Calculated properties

WZn2MgO6 (space group R3) was studied in PBEsol, where its bulk modulus B0 equals 152 GPa.
LuZrCu2Ga2 (space group P-6m2) was studied in r2SCAN, where its volumetric mass density equals 8.541 g cm⁻³, its nearest-neighbor distance averaged over all atoms equals 2.594 angstrom, its unit cell dimension a equals 4.214 angstrom, its cell length c equals 6.734 angstrom and its Lu-site bond length averaged over the 14 nearest neighbours equals 3.094 angstrom.
GaK2F5 (space group P4/mmm) was studied in PET-MAD-S 1.6 (machine-learned potential), where its V/N equals 16.8 Å^3/atom.
Measurements on MnPt3 (Pm-3m) find a saturation moment per atom of 1.03 μB (Cu3Au type, 77 K). Within HSE06, L12 MnPt3 (space group Pm-3m) is found to have a magnetization M of 1.28 Bohr magnetons per atom.
BaSrW2O8 (space group I-4) was studied in r2SCAN, where its longitudinal acoustic velocity (polycrystalline average) equals 4.141 km s⁻¹, its polycrystalline transverse sound velocity equals 2.186 km s⁻¹ and its Debye temperature from elastic constants equals 289.8 K.
Within HSE06, ZnY4Si3 (space group P4/mmm) is found to have a DOS near EF (about ±0.2 eV) of 0.614 states/eV per atom.
LaRbKAsSe4 (space group P2/m) was studied in r2SCAN50, where its theoretical direct band gap equals 4.000 eV.
InHg2AgSe4 (space group I-42m) was studied in HSE06, where its conduction-band effective mass equals 0.04 m_0.
CdNaP (space group P6_3/mmc) was studied in HSE06, where its theoretical band gap equals 1.04 eV.
Measurements on Ga2FeS4 (P-3m1) find a volume of 19.91 Å³/atom (diffraction). Ga2FeS4 (space group P-42m) was studied in r2SCAN (remark: not the ground state), where its V/N equals 20.9 Å^3/atom.
Within EAM (force field), CoAl3 (space group Cmcm) is found to have a V/N of 15.2 Å^3/atom.
Within HISS, Li2RaSiS4 (space group I-42m) is found to have a theoretical band gap of 4.24 eV.
Within HSE12s, Zn2Ti6As (space group P-62m) is found to have a theoretical band gap of 0.00 eV.
PdKCsCl4 (space group Pmmm) (-3% biaxial strain in the (001) plane) was studied in B3PW91, where its theoretical direct band gap equals 3.477 eV.
Within r2SCAN+D3(BJ), TiTe3 (space group Cmcm) is found to have a lowest zone-center optical phonon frequency (negative if imaginary) of 12.02 1/cm.
AlHf4N4 (space group I4/m) (at 4 GPa) was studied in r2SCAN, where its unit cell dimension a equals 6.951 angstrom, its cell length c equals 4.486 angstrom, its volumetric mass density equals 12.21 g cm⁻³, its nearest-neighbor distance averaged over all atoms equals 2.143 angstrom, its shortest Al nearest-neighbour distance equals 2.112 angstrom and its maximum first-shell bond length around aluminum equals 2.112 angstrom.